Simulation summary

[WC] rhombohedral GaAlO3 (space group R3m), (11-20) in-plane biaxial strain of +1.6%, no out-of-plane cell relaxation: calculated band gap = 2.70 eV; vs measured: GaAlO3 (alloy, R-3c): band gap = 6.45 eV (film, XPS energy-loss onset)
[GGA-PBEsol] trigonal TaNbC2 (space group P3m1) (remark: doubtful: it includes the strain energy of another functional's geometry): heat of formation = -0.67 eV/atom
[optB88-vdW] rutile iridium oxide: DOS within ~0.2 eV of E_F = 0.515 states/eV per atom
[rev-vdW-DF2] hexagonal WMoP2Br2 (space group P-6m2), at 1 GPa: atomic volume = 18.4 Å^3/atom
[HSE06@PBE] trigonal ZnCd2Se2Te (space group P3m1): calculated band gap = 1.22 eV
[mBJ] rhombohedral Sc2InAlO6 (space group R3): calculated direct band gap = 5.773 eV
[RPBE] tetragonal Sr2TiN2F2 (space group I4/mmm): calculated band gap = 0.37 eV
[PET-OMAD-S (machine-learned potential)] rhombohedral GePbCSn (space group R3m) (remark: without LO-TO splitting): top zone-centre optical mode = 561 1/cm